| crystal | space group | system | expt. | functional | remark | volume per atom [Å3/atom] |
|---|---|---|---|---|---|---|
| C3H12AlN | R3m, #160 | ε_biax = +1.2% in the (11-20) plane | - | rVV10 | - | 9.1 |
| SnMgLi2 | F-43m, #216 | - | - | PET-OMat-S (machine-learned potential) | - | 19.5 |
| TaNi2B4 | Immm | - | - | PET-MAD-S 1.6 (machine-learned potential) | - | 8.5 |
| BaSr3Pd | I4mm | - | - | PBEsol | - | 44.8 |
| ZrTaCoNi3 | Cc | - | - | EAM (force field) | - | 13.1 |
| GaNb2Si | P63/mmc, #194 | - | - | PET-OMAD-S (machine-learned potential) | - | 17.3 |
| NiMg7O8 | P4/mmm, #123 | - | - | r2SCAN | - | 9.2 |
| hexagonal FeGe | P6/mmm | - | FeGe (P213): volume = 12.89 Å³/atom (diffraction) | PET-OMat-S (machine-learned potential) | - | 14.4 |
| chalcopyrite copper gallium telluride | - | - | - | LDA | - | 25.9 |
| C14H8Fe2N6O4S4 | P-1 | at 4 GPa | C14H8Fe2N6O4S4 (P-1) at ambient pressure: volume = 12.81 Å³/atom (273 K, diffraction) | rVV10 | - | 10.6 |
| PtSi2O4 | P21/c | - | - | rev-vdW-DF2 | - | 10.7 |
| CoNiAuAgSn4 | Cm | - | - | PBEsol | - | 19.1 |
| Li2MgPbS4 | I-4 | - | - | r2SCAN | - | 22.8 |
| InGa2Al3As6 | P3m1 | - | - | GFN1-xTB (tight binding) | - | 22.9 |
| Zr2S | P63/mmc, #194 | 5 GPa | - | r²SCAN+SOC | - | 19.7 |
| SnFeLaSrO6 | Pc, #7 | - | - | r²SCAN+rVV10 | not the ground state | 12.7 |
| Pt3Fe4Mn | Pm, #6 | ε_biax = +2% in the (001) plane | - | SevenNet-0 (machine-learned potential) | doubtful | 13.3 |
| BiPd9Fe2 | I4/mmm, #139 | 5 GPa | - | SevenNet-0 (machine-learned potential) | not the ground state | 15.4 |
| Ru2CuAl6 | C2/m | +2.4% uniaxial strain along [100] | - | PBEsol | - | 14.0 |
| tetradymite-type Bi2Se2Te | - | - | volume = 29.43 Å³/atom (diffraction) | HSE06+D3(BJ) | - | 28.9 |
| PtNiMo2 | Pmm2, #25 | 6 GPa | - | PBEsol | - | 13.6 |
| Si2CGe | Pmc21, #26 | ε_biax = -1.5% in the (100) plane | - | PBEsol | - | 14.6 |
| Sn3Ge12C | P3m1, #156 | - | - | GFN1-xTB (tight binding) | - | 24.2 |
| RbTlLi2Cd2Te4 | C222 | - | - | r2SCAN | - | 31.6 |